Calculated properties

* rock salt sodium bromide, -1.2% biaxial strain in the (001) plane: GGA-PBE calculated Eg^dir 4.122 eV; vs measured: unstrained NaBr (NaCl structure, Fm-3m): band gap = 7.5 eV (approximate value)
* cesium niobate (space group R3m, #160): MACE-MPA-0 (machine-learned potential) E_form -2.4 eV atom⁻¹
* MgO (space group Fm-3m): GLLB-SC harmonic mean of the directional hole effective masses 0.789 m_e
* F2 Hf1 O2 Pb1 (space group R3m, #160): GGA-PBE harmonic mean of the directional hole effective masses 3.375 m_e
* Al1 Bi1 O6 Sc2 (space group R3, #146): GGA-PBEsol electron effective mass 0.78 m_e
* Pt1 S2 Se2 Zr1, 2D form, +0.8% biaxial strain in its plane: GGA-PBEsol energy difference ΔE with respect to the unstrained lattice 1.093 meV atom⁻¹, average in-plane stress (tensile positive) 0.683 N/m
* PtCu3 (space group Pm-3m), on the lattice of PtNi3: MACE-MPA-0 (machine-learned potential) GH 71.22 GPa, VRH-averaged elastic modulus E 192.6 GPa, elastic stiffness coefficient c11 263.5 GPa, elastic stiffness coefficient c12 193.5 GPa, elastic stiffness coefficient c44 114.2 GPa, Poisson's ratio (Voigt–Reuss–Hill average) 0.352
* ditantalum nitride (space group P-31m, #162), +1.2% uniaxial strain along [0001]: PET-OMat-S (machine-learned potential) energy difference ΔE with respect to the unstrained lattice 1.609 meV atom⁻¹, longitudinal stress in uniaxial tension (+) or compression (−) 3.277 GPa
* Co1 Ni1 Si4 (space group Imma, #74): GGA-PBE mean density of states in a window of roughly ±0.4 eV centred on EF 0.202 states/eV per atom, ΔE relative to the R-3m configuration -1.690 meV atom⁻¹
* Ni3Fe (space group I4/mmm), +2.4% biaxial strain in the (001) plane, other dimensions held: CHGNet 0.3.0 (machine-learned potential) energy difference ΔE with respect to the unstrained lattice 10.44 meV atom⁻¹, average in-plane stress (tensile positive) 6.390 GPa
* Hf1 O6 Pb2 Ti1 (space group P4mm, #99), -1% biaxial strain in the (001) plane: GGA-PBEsol volume per atom 13 Å³/atom
* Cd4SSeTe2 (space group Pm), +1% uniaxial strain along [010]: HSE calculated E_gap 0.7 eV
* Li2 O4 Zn1 (space group I41/amd, #141): GGA-PBEsol volume per atom 10 Å³/atom
* monoclinic cobalt monogermanide, -1.2% biaxial strain in the (001) plane: PET-OMAD-S (machine-learned potential) volume per atom 13 Å³/atom
* Bi1 La1 O6 Ru1 Sc1 (space group R3, #146): CHGNet 0.3.0 (machine-learned potential) (remark: without LO-TO splitting) highest phonon wavenumber at q = 0 (without LO–TO splitting) 572 cm⁻¹
* WRuCo6 (space group P-6m2): WC net magnetization 0.4 μB per atom
* Ge3 N8 Si3 (space group Imm2, #44), +1.5% biaxial strain in the (001) plane: DFT-LDA wavenumber of the lowest-lying optical phonon at the Brillouin zone centre (negative if imaginary) 180.6 cm⁻¹, mean electronic dielectric constant ε∞ 6.012, mean long-wavelength refractive index 2.452
* Se4 Y2 Zn1 (space group I-42m, #121): DFT-LDA harmonic mean of the directional hole effective masses 0.930 m_e
* Mg3 O8 Zn5 (space group Pm, #6): MACE-MPA-0 (machine-learned potential) ΔE relative to the C2 configuration 1.773 meV atom⁻¹
* Hf1 O6 Si1 Zn2 (space group P21/c, #14): LAK electron effective mass 0.37 m_e
* Ba1 O6 Sn1 Sr1 Ti1 (space group F-43m, #216): HSE06+D3(BJ)-ATM calculated Eg^dir 5.016 eV
* Si7 Sn1 (space group P-43m, #215), on the lattice of GeSi7: GGA-PBE GH 53.73 GPa, VRH-averaged elastic modulus E 137.0 GPa, elastic stiffness coefficient c11 155.2 GPa, elastic stiffness coefficient c12 74.78 GPa, elastic stiffness coefficient c44 65.22 GPa
* Fe1 Mn1 Ni6 (space group P4/mmm, #123), +2% biaxial strain in the (001) plane, other dimensions held: GGA-PBE nearest-neighbor distance averaged over all atoms 2.528 Å, shortest center-to-vertex distance in the Ni coordination polyhedron 2.516 Å, maximum first-shell Ni–neighbour separation r_max 2.567 Å
* R8 germanium: r²SCAN mean density of states in a window of roughly ±0.2 eV centred on EF 0.095 states/eV per atom
* Cs2 Hg1 Se1 (space group Fm-3m, #225): PBE+D3(BJ) bulk modulus K 15 GPa
* Br2 Cd1 H1 Na1 (space group Pmmm, #47): GGA-PBEsol harmonic mean of the directional hole effective masses 0.788 m_e
* spinel cadmium indate (space group Fd-3m, #227), -1.5% biaxial strain in the (001) plane: PET-MAD-S 1.6 (machine-learned potential) volume per atom 14 Å³/atom; vs measured: unstrained CdIn2O4 (Fd-3m): volume = 13.75 Å³/atom (diffraction)
* Mn3 O6 S1 (space group R-3, #148): GGA-PBE (remark: not the ground state) E_form -1.1 eV atom⁻¹
* Ba1 O6 Sr1 Zr2 (space group P4/mmm, #123), P4/mmm order with 67% unlike pairs: PET-MAD-S 1.6 (machine-learned potential) ΔE relative to the Fm-3m configuration -1.717 meV atom⁻¹
* Cr3 Li4 Ni1 O8 (space group R-3m, #166): WC (remark: not the ground state) net magnetization 0.6 μB per atom
* Ga5P2As3 (space group R3m), +2.25% uniaxial strain along [11-20]: GFN1-xTB (tight binding) volume per atom 24 Å³/atom
* F6 Li1 Na5 (space group P-3m1, #164): SevenNet-0 (machine-learned potential) bulk modulus K 50 GPa